Computed values

Formula & Symmetry & Case & Method & Remark & Result & observed \\
\hline
Pd₂Pt & Immm, no. 71 & - & PBEsol & - & density of states within about 0.2 eV of the Fermi level 2.080 states/eV per atom; mean Fermi velocity 2.755 10⁵ m/s & - \\
HgCdAsCl & P3m1, no. 156 & under 1 GPa pressure & r²SCAN & - & density of states within about 0.2 eV of the Fermi level 0.136 states/eV per atom & - \\
CoV₃ & Pm3̄n, no. 223 & - & LDA & doubtful & density of states within about 0.2 eV of the Fermi level 0.804 states/eV per atom & - \\
CoRh & R3̄m, no. 166 & -3% isotropic strain within the (112̄0) plane & PBE & - & density of states within about 0.2 eV of the Fermi level 1.176 states/eV per atom; mean Fermi velocity 3.697 10⁵ m/s; spin polarisation near the Fermi level -14.59 %; largest spin moment on one atom 1.680 μB & - \\
InRhLi₂ & F4̄3m, no. 216 & - & r²SCAN & - & density of states within about 0.2 eV of the Fermi level 0.343 states/eV per atom; mean Fermi velocity 7.906 10⁵ m/s & - \\
PbLaLiP₂ & Pmmm, no. 47 & +1.5% uniaxial strain parallel to [100] & PBE & - & density of states within about 0.2 eV of the Fermi level 0.301 states/eV per atom; energy relative to the unstrained cell 1.472 meV/atom; uniaxial stress, positive in tension 1.391 GPa & - \\
Ir₂B₃ & C2/m, no. 12 & +1.5% uniaxial strain parallel to [001] & r²SCAN & - & density of states within about 0.2 eV of the Fermi level 0.300 states/eV per atom; energy relative to the unstrained cell 1.147 meV/atom; uniaxial stress, positive in tension 1.935 GPa & - \\
purple plague (Al₂Au) & - & - & PBEsol+SOC & - & density of states within about 0.2 eV of the Fermi level 0.294 states/eV per atom; mean Fermi velocity 10.31 10⁵ m/s & - \\
AlCu₂Ag₂ & R3m, no. 160 & +3.6% uniaxial strain parallel to [0001] & rSCAN & doubtful: the k-mesh, or the interpolation on it, may be too coarse & density of states within about 0.2 eV of the Fermi level 0.276 states/eV per atom & - \\
PtMoSi & I4mm, no. 107 & - & LDA & - & density of states within about 0.2 eV of the Fermi level 0.879 states/eV per atom; mean Fermi velocity 3.856 10⁵ m/s & - \\
ordered PbGeSe₁.₅Te₁.₅ & Cm, no. 8 & +1.5% isotropic strain within the (001) plane & rVV10 & - & density of states within about 0.2 eV of the Fermi level 0.595 states/eV per atom; energy relative to the unstrained cell 1.331 meV/atom; mean in-plane stress, positive in tension 0.455 GPa & - \\
ZrIr4In & F-43m & - & PBE & - & density of states within about 0.2 eV of the Fermi level 0.752 states/eV per atom & - \\
alpha-Ta₂C & - & - & PBEsol & - & density of states within about 0.2 eV of the Fermi level 0.233 states/eV per atom; mean Fermi velocity 4.417 10⁵ m/s; Drude plasma energy (mean over directions) 3.580 eV; Drude plasma energy (in the basal plane) 3.450 eV; Drude plasma energy (along c) 3.827 eV; resistivity times mean free path, ρλ (mean over directions) 22.69 10⁻¹⁶ Ω m² & - \\
tetragonal LaC₂ & - & +1.6% uniaxial strain parallel to [001] & PBE & - & density of states within about 0.2 eV of the Fermi level 0.361 states/eV per atom; mean Fermi velocity 6.945 10⁵ m/s; energy relative to the unstrained cell 4.287 meV/atom; uniaxial stress, positive in tension 4.800 GPa & - \\
Ag & - & - & RPBE & - & density of states within about 0.2 eV of the Fermi level 0.278 states/eV per atom; mean Fermi velocity 14.05 10⁵ m/s; shear modulus (Hill average) 20.67 GPa; Young's modulus (Hill average) 56.49 GPa; elastic constant C11 81.39 GPa; elastic constant C12 65.28 GPa & shear modulus 30.3 GPa (293 K, isotropic aggregate), Young's modulus 82.7 GPa (fcc), C11 122.2 GPa, C12 93 GPa (single crystal, 300 K) \\
CsCl-type RhFe & - & - & PBE & - & density of states within about 0.2 eV of the Fermi level 0.953 states/eV per atom; mean Fermi velocity 2.948 10⁵ m/s; spin polarisation near the Fermi level -80.45 %; shear modulus (Hill average) 79.81 GPa; Young's modulus (Hill average) 211.0 GPa; elastic constant C11 263.4 GPa & Young's modulus 170 GPa (measured Young's modulus) \\
TiNb4CN4 & C2/m & +3% uniaxial strain along [100], other dimensions held & LDA & - & density of states within about 0.2 eV of the Fermi level 0.430 states/eV per atom; energy relative to the unstrained cell 14.13 meV/atom; uniaxial stress, positive in tension 14.09 GPa & - \\
Pt₂Fe₅Ni & Cmmm, no. 65 & - & PBEsol & - & density of states within about 0.2 eV of the Fermi level 0.908 states/eV per atom; spin polarisation near the Fermi level -50.52 %; largest spin moment on one atom 2.785 μB & - \\
Zn₂La & P6/mmm, no. 191 & - & PBEsol & - & density of states within about 0.2 eV of the Fermi level 0.788 states/eV per atom; mean Fermi velocity 4.264 10⁵ m/s & - \\
Sn₂Pd₂CuAg₃ & Amm2, no. 38 & - & PBE & doubtful & density of states within about 0.2 eV of the Fermi level 0.343 states/eV per atom & - \\
PtNiGe2 & P21/m & +1.5% biaxial strain in the (001) plane & optB88-vdW & - & density of states within about 0.2 eV of the Fermi level 0.371 states/eV per atom; energy relative to the unstrained cell 4.231 meV/atom; mean in-plane stress, positive in tension 2.916 GPa & - \\
Pt₃FeZr₂ & R3̄m, no. 166 & - & r²SCAN & doubtful & density of states within about 0.2 eV of the Fermi level 1.231 states/eV per atom & - \\
Ta3Mo2C5 & Immm & -1% biaxial strain in the (100) plane & PBE & - & density of states within about 0.2 eV of the Fermi level 0.461 states/eV per atom; energy relative to the unstrained cell 4.607 meV/atom; mean in-plane stress, positive in tension -6.638 GPa & - \\
W₂Mo & Fmmm, no. 69 & - & PW91 & - & density of states within about 0.2 eV of the Fermi level 0.496 states/eV per atom & - \\
PtSe₂ & P3̄m1, no. 164 & constrained to the PtS₂ lattice & vdW-DF-cx & - & density of states within about 0.2 eV of the Fermi level 0.286 states/eV per atom & - \\
Os & P63/mmc & - & r²SCAN & - & density of states within about 0.2 eV of the Fermi level 0.570 states/eV per atom; mean Fermi velocity 8.217 10⁵ m/s; melting point 3069 K & melting point 3000 °C, or 3273 K (uncertainty 100 C) \\
TiVSi2 & R-3m & - & PBE & - & density of states within about 0.2 eV of the Fermi level 0.709 states/eV per atom; mean Fermi velocity 2.713 10⁵ m/s & - \\
Pb₂TiBeSr & P4/nmm, no. 129 & -1.5% isotropic strain within the (001) plane & MS2 & doubtful & density of states within about 0.2 eV of the Fermi level 0.384 states/eV per atom; largest spin moment on one atom 1.275 μB & - \\
AlMoWTa & F4̄3m, no. 216 & - & LDA & - & density of states within about 0.2 eV of the Fermi level 1.022 states/eV per atom; mean Fermi velocity 3.759 10⁵ m/s & - \\
hexagonal Pt₂Si & - & +2.4% uniaxial strain parallel to [0001] & PBEsol & - & density of states within about 0.2 eV of the Fermi level 0.215 states/eV per atom & - \\
WCrN₂ & Imm2, no. 44 & - & LAK & - & density of states within about 0.2 eV of the Fermi level 0.372 states/eV per atom; mean Fermi velocity 2.434 10⁵ m/s; spin polarisation near the Fermi level 88.36 %; largest spin moment on one atom 2.497 μB & - \\
Ni3Ge2 & P-6m2 & - & LDA & - & density of states within about 0.2 eV of the Fermi level 0.466 states/eV per atom & - \\